DFT results

Calculations on InGaAlN₃ [P2₁] with r2SCAN yield a mean atomic volume of 12.3 Å³ per atom.
With r2SCAN, we obtain for ordered Cs₀.₅K₀.₅ [Pm3̄m] a mean atomic volume of 98.1 Å³ per atom.
Calculations on wurtzite indium monoantimonide with PBE yield a mean atomic volume of 36.8 Å³ per atom. Experiment gives InSb (F-43m) a volume of 33.98 Å³/atom (diffraction).
With PBEsol, we obtain for Be₂CdZnTe₃Se [Cm] a mean atomic volume of 24.7 Å³ per atom.